{"formula": "PtNiAl2", "sg": "Pmn21", "case": "(100) surface, 8.2 Å film", "xc": "LDA", "work function [eV]": 4.8}
{"formula": "CuAl2-type CrSb2", "sg": "I4/mcm", "case": "(101) surface, 8.5 Å film", "xc": "PBEsol", "work function [eV]": 4.4}
{"formula": "NbW2CN2", "sg": "C2", "case": "(100)-oriented surface, d_slab = 6.1 Å", "xc": "PBE", "work function [eV]": 3.5}
{"formula": "CoCu", "sg": "P-6m2", "case": "(11-20)-oriented surface, d_slab = 4.9 Å", "xc": "RPBE", "work function [eV]": 4.3}
{"formula": "TiAg3", "sg": "Pm-3m", "case": "(111)-oriented surface, d_slab = 7.1 Å", "xc": "PBEsol", "work function [eV]": 4.3}
{"formula": "rock-salt LaS", "case": "(001)-oriented surface, d_slab = 8.7 Å", "xc": "PBEsol", "work function [eV]": 2.2, "measured": "LaS (phase not stated): work function = 3.73 eV (1500 K, thermionic emission)"}
{"formula": "NbCrN", "sg": "P4/nmm", "case": "(100)-oriented surface, d_slab = 6.0 Å", "xc": "PBE", "remark": "doubtful", "work function [eV]": 3.9}
{"formula": "alpha-AgF2", "case": "isolated sheet, 2 monolayers", "xc": "PBE+D3", "work function [eV]": 6.9}
{"formula": "TeSe", "sg": "C2", "case": "(100) surface, 5.6 Å film", "xc": "MS2", "work function [eV]": 5.5}
{"formula": "BeFeNi2", "sg": "P4/mmm", "case": "(110)-oriented surface, d_slab = 3.6 Å", "xc": "PBE", "work function [eV]": 4.8}
{"formula": "Ba3Al2Si2", "sg": "Immm", "case": "(010)-oriented surface, d_slab = 7.5 Å", "xc": "r²SCAN", "work function [eV]": 3.2}
{"formula": "HfTi4N5", "sg": "Immm", "case": "(001) surface, 22.7 Å film", "xc": "LDA", "work function [eV]": 3.4}
{"formula": "Mn2Fe3", "sg": "Immm", "case": "(001)-oriented surface, d_slab = 6.3 Å", "xc": "PBE", "remark": "doubtful", "work function [eV]": 4.2}
{"formula": "WTe2", "case": "P substituting for Te in a sheet, 1 in 24", "xc": "PBEsol", "remark": "doubtful", "work function [eV]": 4.9}
{"formula": "3R-TaS2", "case": "isolated sheet, 1-layer", "xc": "LDA", "work function [eV]": 6.2, "measured": "TaS2 (P63/mmc): work function = 5.6 eV"}
{"formula": "PdAl2", "case": "(111) slab, ~14 Å thick, outermost Al replaced by Cd", "xc": "PBEsol", "work function [eV]": 3.9}
{"formula": "NiCu", "sg": "P-6m2", "case": "(11-20)-oriented surface, d_slab = 4.9 Å", "xc": "optB88-vdW", "work function [eV]": 4.4}
{"formula": "ordered GaTe0.5Se0.5", "case": "neutral gallium vacancy (next to 1 Ga and 3 Se) in a sheet, 36 atoms per supercell", "xc": "PBEsol", "remark": "doubtful", "work function [eV]": 5.4}
{"formula": "rock-salt InP", "sg": "Fm-3m", "case": "(001) surface, 10.9 Å film", "xc": "PBEsol", "work function [eV]": 4.7, "measured": "InP (zincblende, F-43m): work function = 4.65 eV"}
{"formula": "Ta2W2Mo", "sg": "Cm", "case": "(010)-oriented surface, d_slab = 9.0 Å", "xc": "r2SCAN+rVV10", "work function [eV]": 4.8}
{"formula": "HfVO4", "sg": "Cmmm", "case": "(010)-oriented surface, d_slab = 6.7 Å", "xc": "PBE", "work function [eV]": 5.1}
{"formula": "CoWP", "sg": "Pnma", "case": "(001) surface, 10.0 Å film", "xc": "vdW-DF", "work function [eV]": 4.1}
{"formula": "Nb2CN", "sg": "P3m1", "case": "(11-20)-oriented surface, d_slab = 8.1 Å", "xc": "r²SCAN", "work function [eV]": 3.8}
{"formula": "ZrTa2C3", "sg": "Pmmn", "case": "(010)-oriented surface, d_slab = 6.8 Å", "xc": "PBE", "work function [eV]": 3.4}